Calculated properties

Measurements on TlAlF4 (P4/mmm) find a volume of 13.87 Å³/atom (diffraction). According to PET-MAD-S 1.6 (machine-learned potential), thallium tetrafluoroaluminate (TlAlF4) (C2/c) has a mean atomic volume of 13.6 Å³/atom.
According to DFT-LDA, RuSi2 (Fm-3m) has a density of states N(E) averaged over approximately E_F ± 0.2 eV of 0.760 states/eV per atom and a Fermi velocity averaged over the Fermi surface of 5.570 10⁵ m/s.
At the PET-OMat-S (machine-learned potential) level, B4Co2FeNi (Pm) (uniaxial [010] strain of +1%) shows an E_strained − E_unstrained of 0.579 meV per atom and a uniaxial stress (tension positive) of 2.334 GPa.
According to MACE-MPA-0 (machine-learned potential), Cu8NiPt3 (Pmmm) (uniaxial [100] strain of +0.75%) has an E_strained − E_unstrained of 0.198 meV per atom and a uniaxial stress (tension positive) of 0.671 GPa.
According to revPBE, rubidium hydroxide (RbOH) (Cmcm) ((001) plane strained biaxially by +2%) (remark: doubtful: it relaxed to a cell whose proportions differ from the given one's by over 8%) has a mean atomic volume of 21.7 Å³/atom.
At the DFT (PBE) level, calcium metavanadate (CaV2O6) (C2/m) (at 3 GPa) (remark: doubtful) shows an electron effective mass of 7.56 m_e.
According to HSE06 hybrid DFT, CoHfLa2O6 (Fm-3m) (remark: not the ground state) has a net magnetization of 0.30 μB per atom.
According to DFT (PBEsol), BrCl3Li4 (P4/mmm) has a harmonic average of the effective mass of holes over crystal directions of 0.660 m_e.